DFT results

With HSE06+D4, we obtain for a neutral O vacancy (site 5 of 8) in CdZn3O4 [Cm] (32-atom cell) a calculated largest E_g near the Fermi energy of 1.198 eV and a calculated HOMO-LUMO gap of 1.198 eV. In the lab, CdZn3O4 (alloy, P63mc) shows a band gap of 2.46 eV (film, near-band-edge luminescence). With GGA-PBEsol, we obtain for Al substituting for Si in SiC [Imm2] (under -3% of biaxial strain in the (110) plane, 1 in 16) a calculated largest E_g near the Fermi energy of 0.680 eV and a calculated HOMO-LUMO gap of 0.000 eV. Measurements on undoped SiC (4H, P63mc) find a band gap of 3.2 eV (300 K). Calculations on a substitutional Ge impurity at the Sb site in AgRbCsSbCl6 [F-43m, #216] (1 in 4) with r²SCAN (remark: doubtful) yield a calculated largest E_g near the Fermi energy of 1.410 eV. With r²SCAN, we obtain for Rh2MnO4 [I41/amd, #141] a calculated largest E_g near the Fermi energy of 1.161 eV and a calculated HOMO-LUMO gap of 1.161 eV.